DFT results

- theta-Ni2Si in P63/mmc: rSCAN electronic density of states near the Fermi level (within about 0.2 eV) 0.536 states/eV per atom
- hexagonal AsBrNi$_2$ in P$\bar{6}$m2: DFT-PBE electronic density of states near the Fermi level (within about 0.2 eV) 0.800 states/eV per atom, average electron speed at the Fermi level 2.881 10⁵ m/s
- trigonal AuS$_2$Tl in P3m1: PBE+D3(BJ) electronic density of states near the Fermi level (within about 0.2 eV) 0.356 states/eV per atom, average electron speed at the Fermi level 3.028 10⁵ m/s
- rhombohedral C$_2$HfTa in R$\bar{3}$m: DFT-PBE electronic density of states near the Fermi level (within about 0.2 eV) 0.277 states/eV per atom, average electron speed at the Fermi level 7.512 10⁵ m/s
- tetragonal Fe$_6$NiPt in P4/mmm: DFT-PBEsol electronic density of states near the Fermi level (within about 0.2 eV) 0.992 states/eV per atom, DOS spin polarization near E$_F$ -58.61 %, maximum spin magnetic moment on a single atom 2.672 Bohr magnetons
- cubic Co$_3$Mn in Pm$\bar{3}$m: DFT-PBEsol electronic density of states near the Fermi level (within about 0.2 eV) 1.391 states/eV per atom, average electron speed at the Fermi level 2.737 10⁵ m/s, DOS spin polarization near E$_F$ 33.20 %, maximum spin magnetic moment on a single atom 2.165 Bohr magnetons; vs experiment: Co0.75Mn0.25 (alloy, Fm-3m): ordered moment = 0.6 μB (for Co, average moment)
- cubic ruthenium in Fm$\bar{3}$m: DFT (LDA) electronic density of states near the Fermi level (within about 0.2 eV) 1.029 states/eV per atom, average electron speed at the Fermi level 7.100 10⁵ m/s, Hill shear modulus 207.2 GPa, E$_{Hill}$ 521.9 GPa, C11 542.9 GPa, C12 271.3 GPa; vs experiment: Ru (P63/mmc): shear modulus = 172.6 GPa; Ru (cph, P63/mmc): Young's modulus = 417 GPa
- tetragonal GeScInSe₄ in I4̄m2: DFT-PBEsol electronic density of states near the Fermi level (within about 0.2 eV) 0.216 states/eV per atom
- orthorhombic HCoSe₂ in No. 63, at 10 GPa: rSCAN electronic density of states near the Fermi level (within about 0.2 eV) 0.336 states/eV per atom
- trigonal CoCu in P3m1: DFT-PBE electronic density of states near the Fermi level (within about 0.2 eV) 0.532 states/eV per atom, average electron speed at the Fermi level 4.725 10⁵ m/s, DOS spin polarization near E$_F$ -41.36 %, maximum spin magnetic moment on a single atom 1.676 Bohr magnetons
- HfSTe, 2D sheet: DFT (LDA) electronic density of states near the Fermi level (within about 0.2 eV) 0.218 states/eV per atom
- trigonal AuCoGa$_3$ in P3m1, on the lattice of CoAuAl3: DFT-PBEsol electronic density of states near the Fermi level (within about 0.2 eV) 0.239 states/eV per atom